At the DFT (PBE) level, W2BiErO9 (space group #62) shows a heat of formation of -2.32 eV per atom.
At the OFR2 level, rock-salt AgBr (space group Fm-3m) shows a TO phonon frequency at Γ of 87.5 1/cm. Measurements on it find a zone-centre TO phonon of 80 cm⁻¹ (infrared reflectivity oscillator fit).
At the DFT-LDA level, demicheleite-(I) (BiSI) (space group #62) shows a volume per atom of 28.5 Å3/atom. Experimentally, it has a volume of 29.62 Å³/atom (diffraction).
At the HSE06, corrected for spin-orbit coupling level, CaTa4O11 (space group P6322) shows a calculated energy gap of 4.95 eV. In the lab, it shows a band gap of 4.4 eV (powder).
At the OFR2 level, Fe3Al (space group Fm-3m) shows a volume per atom of 11.5 Å3/atom.
At the r2SCAN0 level, NaCl-type RbBr shows a volume per atom of 41.2 Å3/atom. In experiments on it, the volume is 40.65 Å³/atom (diffraction).
According to DFT (r2SCAN), Ni12Yb2P7 (space group #174) has an atomisation energy per atom of 4.76 eV per atom.
At the RPBE level, C11b MoSi2 shows an aggregate shear modulus of 176 GPa, an isotropic Young's modulus of 408 GPa, a ν (polycrystalline) of 0.159, a C11 of 383 GPa, a C12 of 107 GPa and a C13 of 84.9 GPa. Experiment gives it a shear modulus of 162.9 GPa (tetragonal, 298 K, about 95% dense, 5.966 g/cc), a Young's modulus of 388.6 GPa (tetragonal, sample density 6.041 g/cm3, about 97% dense), a Poisson's ratio of 0.165 (tetragonal, about 95% dense, 5.991 g/cc), a C11 of 410 GPa (C11b, single crystal, 0 K values), a C12 of 104.2 GPa and a C13 of 83.8 GPa.
At the PBE0 level, Eu3Fe5O12 (space group Ia-3d) shows a Eu spin moment of 5.92 μ_B and a Fe spin moment of 4.03 μ_B.
According to revTPSS, Ga3Nb5 (space group #140) has a volume per atom of 16.5 Å3/atom. In the lab, it shows a volume of 16.78 Å³/atom (diffraction).
At the DFT (PBE) level, In(OH)3 (space group R-3) shows a cell parameter a of 11.443 Å and a c lattice constant of 6.937 Å.
At the DFT (PBE) level, β-SrCN2 shows a volume per atom of 17.5 Å3/atom. Experimentally, SrCN2 (R-3m) has a volume of 17.12 Å³/atom (293 K, diffraction).
At the hybrid DFT (HSE06) level, malayaite (SnCaSiO5) shows a volume per atom of 12.3 Å3/atom. As measured, SnCaSiO5 (C2/c) has a volume of 12.13 Å³/atom (300 K, diffraction).
At the RPBE level, OsO2 (space group #136) shows a net magnetic moment μ of 0.00 μB per atom.
According to RPBE, SeO2 (space group P42/mbc) has a heat of formation of -0.56 eV per atom. When it is measured, the formation enthalpy is -230 kJ/mol (298 K).
According to revPBE+D3, B1 MnO (remark: D3 may have made this false) has a volume per atom of 11.1 Å3/atom. In the lab, it shows a volume of 10.98 Å³/atom (diffraction).